* Ag: PBEsol volumetric mass density 10.78 g/cm3, nearest-neighbor distance averaged over all atoms 2.864 Å, a-axis length 4.051 Å, ⟨d$_{NN}$⟩ (Ag site, 12-fold coordination) 2.864 Å [expt.: density = 10490 kg/m³ (>99% pure), a = 4.09 Å (fcc, 300 K, derived from recommended density)]
* GaAlP2 [P3m1]: PBE (remark: without LO-TO splitting) maximum zone-center phonon frequency (no LO-TO splitting) 425 cm⁻¹
* CsRe$_{2}$P$_{2}$ [I4/mmm], lattice parameters set to CsMn$_{2}$P$_{2}$ values: PBEsol nearest-neighbor distance averaged over all atoms 2.606 Å, ⟨d$_{NN}$⟩ (Re site, 4-fold coordination) 2.412 Å
* LaBiAl$_{2}$O$_{6}$ [P4/mmm]: LAK theoretical E$_{g}$^dir 3.797 eV
* Sr$_{2}$TiMnS$_{6}$ [Fm$\bar{3}$m]: PBE theoretical energy band gap 0.0 eV
* TaMo$_{5}$N$_{6}$ [C2/m], at 6 GPa: PBEsol average volume per atom 10 Å³ per atom
* GaAl$_{2}$Sb$_{2}$As [P3m1], (10$\bar{1}$0) biaxial strain, ε = +3%: PET-OMAD-S (machine-learned potential) (remark: without LO-TO splitting) maximum zone-center phonon frequency (no LO-TO splitting) 323 cm⁻¹
* L10 FePt: PBEsol average volume per atom 13 Å³ per atom [expt.: volume = 13.70 Å³/atom (diffraction)]